{"compound": "F1 O5 Pb1 Se1 V1", "space_group": "Pbca, #61", "system": "structure from r2SCAN relaxation", "lab value": "F1 O5 Pb1 Se1 V1 (orthorhombic): band gap 2.69 eV", "method": "CAM-B3LYP", "theoretical bandgap energy [eV]": 7.09}
{"compound": "Cr1 Ge2 Li1 O6", "space_group": "P21/c, #14", "method": "RPBE", "isotropic shear modulus [GPa]": 53.9, "orientation-averaged Young's modulus [GPa]": 134, "Poisson's ratio (polycrystalline average)": 0.243, "C11 [GPa]": 170, "C12 [GPa]": 67.9, "C13 [GPa]": 51.8}
{"compound": "euclase (BeAlSiO4(OH))", "lab value": "bulk modulus 159 GPa (euclase, single crystal, isothermal, pressure derivative assumed 4, static compression)", "method": "AM05", "compression modulus [GPa]": 146}
{"compound": "triclinic zinc molybdate", "lab value": "volume 14.27 Å³/atom (diffraction)", "method": "PBE+D3", "remark": "D3 may have made this false", "cell volume per atom [Å3/atom]": 14.5}
{"compound": "inverse Heusler Fe2CoSi", "space_group": "F-43m, #216", "method": "LAK", "spin magnetic moment of Fe [μB]": 2.97, "spin magnetic moment of Co [μB]": 1.60}
{"compound": "zinc blende beryllium selenide", "space_group": "F-43m, #216", "system": "structure from r2SCAN relaxation", "lab value": "band gap 4.3 eV (adamantine, 300 K)", "method": "G0W0 from r2SCAN", "theoretical bandgap energy [eV]": 4.28}
{"compound": "Co2SiO4", "space_group": "Pnma", "lab value": "volume 10.57 Å³/atom (diffraction)", "method": "HSE06 hybrid DFT", "cell volume per atom [Å3/atom]": 10.6}
{"compound": "cerium tetraboride", "space_group": "P4/mbm, #127", "method": "optB88-vdW", "net spin moment [μB/atom]": 0.00}
{"compound": "tungsten oxytetrafluoride", "space_group": "P-1, #2", "lab value": "WOF4 (C2/m): volume 14.86 Å³/atom (diffraction)", "method": "rev-vdW-DF2", "cell volume per atom [Å3/atom]": 14.9}
{"compound": "senarmontite (antimony(III) oxide)", "lab value": "formation enthalpy -1440.6 kJ/mol for Sb4O6 (cubic, 298 K)", "method": "r2SCAN+D4", "formation energy [eV per atom]": -1.43}
{"compound": "Br5 Pb2 Rb1", "space_group": "I4/mcm, #140", "lab value": "volume 32.05 Å³/atom (diffraction)", "method": "r2SCAN+D4", "cell volume per atom [Å3/atom]": 32.8}
{"compound": "K3 Na1 Se8 Sn3", "space_group": "P4/nbm, #125", "method": "r2SCAN+D3", "cell volume per atom [Å3/atom]": 30.0}
{"compound": "Ba2In2Se5", "space_group": "Pbca", "method": "r2SCAN+rVV10", "cohesive energy (E_c) [eV per atom]": 4.10}
{"compound": "AlO(OH)", "space_group": "Pmn21", "method": "PBE0", "theoretical bandgap energy [eV]": 8.63}
{"compound": "hexagonal La2O2S", "space_group": "P-3m1", "lab value": "a = 4.04, c = 6.89 Å (Ce2O2S type)", "method": "PBE0", "a [Å]": 4.046, "cell length c [Å]": 6.945}
{"compound": "Th3P4-type La3S4", "lab value": "volume 23.52 Å³/atom (diffraction)", "method": "HSEsol", "cell volume per atom [Å3/atom]": 22.9}
{"compound": "θ-Fe4Al13", "space_group": "C2/m, #12", "method": "RPBE", "spin magnetic moment of Fe [μB]": 0.00}
{"compound": "calcite CaCO3", "space_group": "R-3c", "method": "PBE0", "theoretical bandgap energy [eV]": 7.90}
{"compound": "Hg3Se2Br2", "space_group": "C2/m", "lab value": "a = 17.529, b = 9.408, c = 9.775 Å (on the paper's own axes)", "method": "HSE06 hybrid DFT", "a [Å]": 18.175, "unit-cell parameter b [Å]": 9.711, "cell length c [Å]": 10.047, "lattice angle β [°]": 91.10}
{"compound": "V6O13", "space_group": "C2/m", "method": "PBE+U", "net spin moment [μB/atom]": 0.21}
{"compound": "La2 S5 Zr1", "space_group": "Pnma, #62", "system": "structure from r2SCAN relaxation", "method": "LC-ωPBE", "theoretical bandgap energy [eV]": 6.52}
{"compound": "MoSi2-type OsAl2", "method": "HSEsol", "cell volume per atom [Å3/atom]": 13.5}
{"compound": "erlichmanite (osmium disulfide)", "lab value": "formation enthalpy -34.9 kcal/mol (298 K)", "method": "GGA-PBE", "formation energy [eV per atom]": -0.37}
{"compound": "huebnerite manganese tungstate", "lab value": "highest zone-centre phonon 885 cm⁻¹ (Raman and IR spectroscopy)", "method": "optB88-vdW", "remark": "without LO-TO splitting", "ω_max(Γ) [cm⁻¹]": 785}